Ga$_{2}$ZnGeN$_{4}$ [Pc]; DFT-r2SCAN; lattice thermal conductivity along the most conductive direction at 300 K (BTE, r2SCAN) 97.29 W/m·K
KSnSb [P63mc], temperature: 300; r²SCAN+rVV10; lattice thermal conductivity along the most conductive direction at 300 K (BTE, r2SCAN) 2.91 W/m·K; directionally averaged lattice thermal conductivity κ$_{l}$ at 300 K for a monoisotopic composition (Peierls–Boltzmann equation, r2SCAN) 2.52 W/m·K; four-phonon scattering fraction for heat-carrying modes at 300 K from the Boltzmann transport equation with r2SCAN 16.9 %; mean free path above which phonons carry half of the heat at 300 K (Boltzmann transport, r²SCAN) 38.4 nm; aa component of the lattice thermal conductivity tensor at 300 K (BTE with r2SCAN force constants) 2.91 W/m·K; κ$_{L}$ along b at 300 K (r2SCAN, phonon BTE) 2.91 W/m·K
Te$_{5}$S [C2], temperature: 300; r²SCAN+rVV10; lattice thermal conductivity along the most conductive direction at 300 K (BTE, r2SCAN) 1.88 W/m·K; directionally averaged lattice thermal conductivity κ$_{l}$ at 300 K for a monoisotopic composition (Peierls–Boltzmann equation, r2SCAN) 1.34 W/m·K; four-phonon scattering fraction for heat-carrying modes at 300 K from the Boltzmann transport equation with r2SCAN 6.9 %; mean free path above which phonons carry half of the heat at 300 K (Boltzmann transport, r²SCAN) 22.6 nm; aa component of the lattice thermal conductivity tensor at 300 K (BTE with r2SCAN force constants) 1.27 W/m·K; κ$_{L}$ along b at 300 K (r2SCAN, phonon BTE) 0.83 W/m·K
BaIn2Te4 [Cccm], temperature: 300; r²SCAN+rVV10; lattice thermal conductivity along the most conductive direction at 300 K (BTE, r2SCAN) 2.00 W/m·K; directionally averaged lattice thermal conductivity κ$_{l}$ at 300 K for a monoisotopic composition (Peierls–Boltzmann equation, r2SCAN) 1.47 W/m·K; four-phonon scattering fraction for heat-carrying modes at 300 K from the Boltzmann transport equation with r2SCAN 9.0 %; mean free path above which phonons carry half of the heat at 300 K (Boltzmann transport, r²SCAN) 29.3 nm; aa component of the lattice thermal conductivity tensor at 300 K (BTE with r2SCAN force constants) 2.00 W/m·K; κ$_{L}$ along b at 300 K (r2SCAN, phonon BTE) 1.23 W/m·K
Cu$_{2}$SiTe$_{3}$ [Cmc2$_{1}$], temperature: 300; r²SCAN+rVV10; lattice thermal conductivity along the most conductive direction at 300 K (BTE, r2SCAN) 7.92 W/m·K; directionally averaged lattice thermal conductivity κ$_{l}$ at 300 K for a monoisotopic composition (Peierls–Boltzmann equation, r2SCAN) 7.74 W/m·K; four-phonon scattering fraction for heat-carrying modes at 300 K from the Boltzmann transport equation with r2SCAN 15.6 %; mean free path above which phonons carry half of the heat at 300 K (Boltzmann transport, r²SCAN) 135.8 nm; aa component of the lattice thermal conductivity tensor at 300 K (BTE with r2SCAN force constants) 7.68 W/m·K; κ$_{L}$ along b at 300 K (r2SCAN, phonon BTE) 7.12 W/m·K
TiAl$_{2}$O$_{5}$ [Pnma], temperature: 300; DFT-r2SCAN; lattice thermal conductivity along the most conductive direction at 300 K (BTE, r2SCAN) 14.15 W/m·K; directionally averaged lattice thermal conductivity κ$_{l}$ at 300 K for a monoisotopic composition (Peierls–Boltzmann equation, r2SCAN) 13.22 W/m·K; four-phonon scattering fraction for heat-carrying modes at 300 K from the Boltzmann transport equation with r2SCAN 6.0 %; mean free path above which phonons carry half of the heat at 300 K (Boltzmann transport, r²SCAN) 108.2 nm; aa component of the lattice thermal conductivity tensor at 300 K (BTE with r2SCAN force constants) 13.05 W/m·K; κ$_{L}$ along b at 300 K (r2SCAN, phonon BTE) 14.15 W/m·K; vs expt.: TiAl2O5 (orthorhombic, Cmcm): thermal conductivity = 2 W/(m K) (ceramic, 293 K)
Al$_{2}$Si$_{2}$O$_{7}$ [Fdd2]; DFT-r2SCAN; lattice thermal conductivity along the most conductive direction at 300 K (BTE, r2SCAN) 26.04 W/m·K
Al$_{6}$Sb$_{4}$Te$_{3}$ [Imm2]; r²SCAN+rVV10; lattice thermal conductivity along the most conductive direction at 300 K (BTE, r2SCAN) 13.33 W/m·K
Pt$_{3}$Ir$_{2}$P$_{10}$ [P2$_{1}$/c]; DFT-r2SCAN; lattice thermal conductivity along the most conductive direction at 300 K (BTE, r2SCAN) 50.23 W/m·K
Al$_{2}$SeO$_{6}$ [Pnnm]; DFT-r2SCAN; lattice thermal conductivity along the most conductive direction at 300 K (BTE, r2SCAN) 30.23 W/m·K
AgAs$_{2}$ [Pca2$_{1}$]; DFT-r2SCAN; lattice thermal conductivity along the most conductive direction at 300 K (BTE, r2SCAN) 0.83 W/m·K
Zn$_{2}$AgBO$_{4}$ [I$\bar{4}$2m]; DFT-r2SCAN; lattice thermal conductivity along the most conductive direction at 300 K (BTE, r2SCAN) 7.32 W/m·K
double perovskite SnMgLa$_{2}$O$_{6}$, temperature: 300; DFT-r2SCAN; lattice thermal conductivity along the most conductive direction at 300 K (BTE, r2SCAN) 5.24 W/m·K; directionally averaged lattice thermal conductivity κ$_{l}$ at 300 K for a monoisotopic composition (Peierls–Boltzmann equation, r2SCAN) 4.86 W/m·K; four-phonon scattering fraction for heat-carrying modes at 300 K from the Boltzmann transport equation with r2SCAN 4.8 %; mean free path above which phonons carry half of the heat at 300 K (Boltzmann transport, r²SCAN) 80.3 nm; aa component of the lattice thermal conductivity tensor at 300 K (BTE with r2SCAN force constants) 5.24 W/m·K; κ$_{L}$ along b at 300 K (r2SCAN, phonon BTE) 4.28 W/m·K
BeSO$_{4}$ [I$\bar{4}$], temperature: 300; r²SCAN+rVV10; lattice thermal conductivity along the most conductive direction at 300 K (BTE, r2SCAN) 20.15 W/m·K; directionally averaged lattice thermal conductivity κ$_{l}$ at 300 K for a monoisotopic composition (Peierls–Boltzmann equation, r2SCAN) 19.35 W/m·K; four-phonon scattering fraction for heat-carrying modes at 300 K from the Boltzmann transport equation with r2SCAN 22.1 %; mean free path above which phonons carry half of the heat at 300 K (Boltzmann transport, r²SCAN) 26.2 nm; aa component of the lattice thermal conductivity tensor at 300 K (BTE with r2SCAN force constants) 20.15 W/m·K; κ$_{L}$ along b at 300 K (r2SCAN, phonon BTE) 20.15 W/m·K
Be$_{31}$ZnO$_{32}$ [P$\bar{4}$m2]; DFT-r2SCAN; lattice thermal conductivity along the most conductive direction at 300 K (BTE, r2SCAN) 161.49 W/m·K
SnK$_{4}$Si$_{7}$As$_{12}$ [C2/c], temperature: 300; DFT-r2SCAN; lattice thermal conductivity along the most conductive direction at 300 K (BTE, r2SCAN) 1.17 W/m·K; directionally averaged lattice thermal conductivity κ$_{l}$ at 300 K for a monoisotopic composition (Peierls–Boltzmann equation, r2SCAN) 0.93 W/m·K; four-phonon scattering fraction for heat-carrying modes at 300 K from the Boltzmann transport equation with r2SCAN 20.0 %; mean free path above which phonons carry half of the heat at 300 K (Boltzmann transport, r²SCAN) 11.6 nm; aa component of the lattice thermal conductivity tensor at 300 K (BTE with r2SCAN force constants) 1.17 W/m·K; κ$_{L}$ along b at 300 K (r2SCAN, phonon BTE) 1.15 W/m·K
IrSiS [P21/c], temperature: 300; r²SCAN+rVV10; lattice thermal conductivity along the most conductive direction at 300 K (BTE, r2SCAN) 36.94 W/m·K; directionally averaged lattice thermal conductivity κ$_{l}$ at 300 K for a monoisotopic composition (Peierls–Boltzmann equation, r2SCAN) 34.06 W/m·K; four-phonon scattering fraction for heat-carrying modes at 300 K from the Boltzmann transport equation with r2SCAN 2.0 %; mean free path above which phonons carry half of the heat at 300 K (Boltzmann transport, r²SCAN) 219.3 nm; aa component of the lattice thermal conductivity tensor at 300 K (BTE with r2SCAN force constants) 30.23 W/m·K; κ$_{L}$ along b at 300 K (r2SCAN, phonon BTE) 36.94 W/m·K
Ag2MgGeTe4 [I-4], temperature: 300; DFT-r2SCAN; lattice thermal conductivity along the most conductive direction at 300 K (BTE, r2SCAN) 1.06 W/m·K; directionally averaged lattice thermal conductivity κ$_{l}$ at 300 K for a monoisotopic composition (Peierls–Boltzmann equation, r2SCAN) 1.06 W/m·K; four-phonon scattering fraction for heat-carrying modes at 300 K from the Boltzmann transport equation with r2SCAN 25.3 %; mean free path above which phonons carry half of the heat at 300 K (Boltzmann transport, r²SCAN) 52.3 nm; aa component of the lattice thermal conductivity tensor at 300 K (BTE with r2SCAN force constants) 1.06 W/m·K; κ$_{L}$ along b at 300 K (r2SCAN, phonon BTE) 1.06 W/m·K
4H-AlN; DFT-r2SCAN; lattice thermal conductivity along the most conductive direction at 300 K (BTE, r2SCAN) 259.65 W/m·K
Al$_{19}$Ga$_{5}$Fe$_{7}$ [Pm]; DFT-r2SCAN; lattice thermal conductivity along the most conductive direction at 300 K (BTE, r2SCAN) 1.28 W/m·K
La$_{3}$SbO$_{3}$ [C2/c], temperature: 300; DFT-r2SCAN (remark: without scattering by electrons); lattice thermal conductivity along the most conductive direction at 300 K (BTE, r2SCAN) 4.15 W/m·K; directionally averaged lattice thermal conductivity κ$_{l}$ at 300 K for a monoisotopic composition (Peierls–Boltzmann equation, r2SCAN) 3.28 W/m·K; aa component of the lattice thermal conductivity tensor at 300 K (BTE with r2SCAN force constants) 1.78 W/m·K; κ$_{L}$ along b at 300 K (r2SCAN, phonon BTE) 4.10 W/m·K; lattice thermal conductivity κ$_{L}$ in the c direction at 300 K from the phonon BTE with the r2SCAN functional 4.15 W/m·K
HgMg$_{3}$Po$_{4}$ [P$\bar{4}$3m], temperature: 300; r²SCAN+rVV10; lattice thermal conductivity along the most conductive direction at 300 K (BTE, r2SCAN) 0.80 W/m·K; directionally averaged lattice thermal conductivity κ$_{l}$ at 300 K for a monoisotopic composition (Peierls–Boltzmann equation, r2SCAN) 0.80 W/m·K; four-phonon contribution to the total scattering rate of heat-carrying phonons at 300 K (dispersion-corrected r2SCAN) 35 %; mean free path above which phonons carry half of the heat at 300 K (Boltzmann transport, r²SCAN) 7.6 nm; aa component of the lattice thermal conductivity tensor at 300 K (BTE with r2SCAN force constants) 0.80 W/m·K; κ$_{L}$ along b at 300 K (r2SCAN, phonon BTE) 0.80 W/m·K
BeGeN$_{2}$ [Pmc2$_{1}$]; r²SCAN+rVV10; lattice thermal conductivity along the most conductive direction at 300 K (BTE, r2SCAN) 134.73 W/m·K
Tl2MnTeO6 [P-31c], temperature: 300; r²SCAN+rVV10 (remark: without scattering by spins); lattice thermal conductivity along the most conductive direction at 300 K (BTE, r2SCAN) 4.01 W/m·K; directionally averaged lattice thermal conductivity κ$_{l}$ at 300 K for a monoisotopic composition (Peierls–Boltzmann equation, r2SCAN) 2.96 W/m·K; aa component of the lattice thermal conductivity tensor at 300 K (BTE with r2SCAN force constants) 4.01 W/m·K; κ$_{L}$ along b at 300 K (r2SCAN, phonon BTE) 4.01 W/m·K; lattice thermal conductivity κ$_{L}$ in the c direction at 300 K from the phonon BTE with the r2SCAN functional 0.79 W/m·K
orthorhombic ZnGeN$_{2}$ [Pna2$_{1}$], temperature: 300; DFT-r2SCAN; lattice thermal conductivity along the most conductive direction at 300 K (BTE, r2SCAN) 68.74 W/m·K; directionally averaged lattice thermal conductivity κ$_{l}$ at 300 K for a monoisotopic composition (Peierls–Boltzmann equation, r2SCAN) 70.27 W/m·K; four-phonon scattering fraction for heat-carrying modes at 300 K from the Boltzmann transport equation with r2SCAN 4.0 %; mean free path above which phonons carry half of the heat at 300 K (Boltzmann transport, r²SCAN) 464.3 nm; aa component of the lattice thermal conductivity tensor at 300 K (BTE with r2SCAN force constants) 62.58 W/m·K; κ$_{L}$ along b at 300 K (r2SCAN, phonon BTE) 64.15 W/m·K
Ta$_{2}$BeSiO$_{8}$ [I$\bar{4}$m2], temperature: 300; DFT-r2SCAN; lattice thermal conductivity along the most conductive direction at 300 K (BTE, r2SCAN) 15.03 W/m·K; directionally averaged lattice thermal conductivity κ$_{l}$ at 300 K for a monoisotopic composition (Peierls–Boltzmann equation, r2SCAN) 14.22 W/m·K; four-phonon scattering fraction for heat-carrying modes at 300 K from the Boltzmann transport equation with r2SCAN 3.9 %; mean free path above which phonons carry half of the heat at 300 K (Boltzmann transport, r²SCAN) 60.7 nm; aa component of the lattice thermal conductivity tensor at 300 K (BTE with r2SCAN force constants) 15.03 W/m·K; κ$_{L}$ along b at 300 K (r2SCAN, phonon BTE) 15.03 W/m·K
AlGaF$_{6}$ [R$\bar{3}$], temperature: 300; DFT-r2SCAN; lattice thermal conductivity along the most conductive direction at 300 K (BTE, r2SCAN) 15.60 W/m·K; directionally averaged lattice thermal conductivity κ$_{l}$ at 300 K for a monoisotopic composition (Peierls–Boltzmann equation, r2SCAN) 12.63 W/m·K; four-phonon scattering fraction for heat-carrying modes at 300 K from the Boltzmann transport equation with r2SCAN 6.3 %; mean free path above which phonons carry half of the heat at 300 K (Boltzmann transport, r²SCAN) 24.6 nm; aa component of the lattice thermal conductivity tensor at 300 K (BTE with r2SCAN force constants) 11.09 W/m·K; κ$_{L}$ along b at 300 K (r2SCAN, phonon BTE) 11.09 W/m·K
AgAlTe2 [P-4m2], temperature: 300; r²SCAN+rVV10; lattice thermal conductivity along the most conductive direction at 300 K (BTE, r2SCAN) 2.62 W/m·K; directionally averaged lattice thermal conductivity κ$_{l}$ at 300 K for a monoisotopic composition (Peierls–Boltzmann equation, r2SCAN) 2.30 W/m·K; four-phonon scattering fraction for heat-carrying modes at 300 K from the Boltzmann transport equation with r2SCAN 27.1 %; mean free path above which phonons carry half of the heat at 300 K (Boltzmann transport, r²SCAN) 13.9 nm; aa component of the lattice thermal conductivity tensor at 300 K (BTE with r2SCAN force constants) 2.62 W/m·K; κ$_{L}$ along b at 300 K (r2SCAN, phonon BTE) 2.62 W/m·K
Ac$_{2}$O$_{3}$ [C2/m], temperature: 300; DFT-r2SCAN; lattice thermal conductivity along the most conductive direction at 300 K (BTE, r2SCAN) 2.31 W/m·K; directionally averaged lattice thermal conductivity κ$_{l}$ at 300 K for a monoisotopic composition (Peierls–Boltzmann equation, r2SCAN) 1.70 W/m·K; four-phonon scattering fraction for heat-carrying modes at 300 K from the Boltzmann transport equation with r2SCAN 23.7 %; mean free path above which phonons carry half of the heat at 300 K (Boltzmann transport, r²SCAN) 5.1 nm; aa component of the lattice thermal conductivity tensor at 300 K (BTE with r2SCAN force constants) 1.27 W/m·K; κ$_{L}$ along b at 300 K (r2SCAN, phonon BTE) 2.31 W/m·K
LiLaAlSbO6 [P312], temperature: 300, grain: 20; DFT-r2SCAN; lattice thermal conductivity along the most conductive direction at 300 K (BTE, r2SCAN) 4.46 W/m·K; directionally averaged lattice thermal conductivity κ$_{l}$ at 300 K for a monoisotopic composition (Peierls–Boltzmann equation, r2SCAN) 4.09 W/m·K; four-phonon scattering fraction for heat-carrying modes at 300 K from the Boltzmann transport equation with r2SCAN 9.3 %; mean free path above which phonons carry half of the heat at 300 K (Boltzmann transport, r²SCAN) 11.9 nm; aa component of the lattice thermal conductivity tensor at 300 K (BTE with r2SCAN force constants) 3.88 W/m·K; κ$_{L}$ along b at 300 K (r2SCAN, phonon BTE) 3.88 W/m·K
Pb2Ta2O7 [Cmc21], temperature: 300; DFT-r2SCAN; lattice thermal conductivity along the most conductive direction at 300 K (BTE, r2SCAN) 2.85 W/m·K; directionally averaged lattice thermal conductivity κ$_{l}$ at 300 K for a monoisotopic composition (Peierls–Boltzmann equation, r2SCAN) 1.85 W/m·K; four-phonon scattering fraction for heat-carrying modes at 300 K from the Boltzmann transport equation with r2SCAN 12.4 %; mean free path above which phonons carry half of the heat at 300 K (Boltzmann transport, r²SCAN) 3.3 nm; aa component of the lattice thermal conductivity tensor at 300 K (BTE with r2SCAN force constants) 2.85 W/m·K; κ$_{L}$ along b at 300 K (r2SCAN, phonon BTE) 1.30 W/m·K
alpha-Mg$_{3}$Sb$_{2}$, temperature: 300; r²SCAN+rVV10; lattice thermal conductivity along the most conductive direction at 300 K (BTE, r2SCAN) 1.60 W/m·K; directionally averaged lattice thermal conductivity κ$_{l}$ at 300 K for a monoisotopic composition (Peierls–Boltzmann equation, r2SCAN) 1.58 W/m·K; four-phonon scattering fraction for heat-carrying modes at 300 K from the Boltzmann transport equation with r2SCAN 13.0 %; mean free path above which phonons carry half of the heat at 300 K (Boltzmann transport, r²SCAN) 7.7 nm; aa component of the lattice thermal conductivity tensor at 300 K (BTE with r2SCAN force constants) 1.55 W/m·K; κ$_{L}$ along b at 300 K (r2SCAN, phonon BTE) 1.55 W/m·K; vs expt.: thermal conductivity = 1.55 W/(m K) (single crystal, in the basal plane, steady state below 300 K)